Simulation summary

compound & symmetry & system & theory & remark & result & experimental value \\
\hline
rhombohedral Li$_{2}$HfWO$_{6}$ & R3 & - & HSE06@PBE & - & theoretical E$_{g}$ 4.87 eV & - \\
monoclinic NbWS$_{4}$ & Cm & (100) in-plane biaxial strain of +1% & GFN1-xTB (tight binding) & - & atomic volume 16.6 Å3/atom & - \\
NaLiNb2O6 & R3 & +0.8% biaxial strain in the (0001) plane & PET-OMAD-S+D3(BJ) (machine-learned potential) & - & atomic volume 11.6 Å3/atom & - \\
orthorhombic ordered In$_{0.6}$Al$_{0.4}$P & Imm2 & - & r2SCAN & - & atomic volume 23.5 Å3/atom & - \\
gamma-Si$_{3}$N$_{4}$ & Fd-3m & at 3 GPa & PBEsol & without LO-TO splitting & maximum zone-center phonon frequency (no LO-TO splitting) 967 cm⁻¹ & Si3N4 (P63/m) at ambient pressure: highest zone-centre phonon 1047 cm⁻¹ (Raman) \\
SrSi & Cmcm & - & PBE & doubtful: it includes the strain energy of another functional's geometry & heat of formation -0.47 eV per atom & formation enthalpy -103.4 kJ/mol (powder, 298 K, Knudsen effusion mass spectrometry and weight loss) \\
rhombohedral BiAlO$_{3}$ & R3m & at 5 GPa & GLLB-SC & - & hole conductivity effective mass (directional harmonic mean) 0.922 m_e & - \\
monoclinic YScTa$_{2}$O$_{8}$ & P2 & - & MACE-MPA-0 (machine-learned potential) & - & atomic volume 12.6 Å3/atom & - \\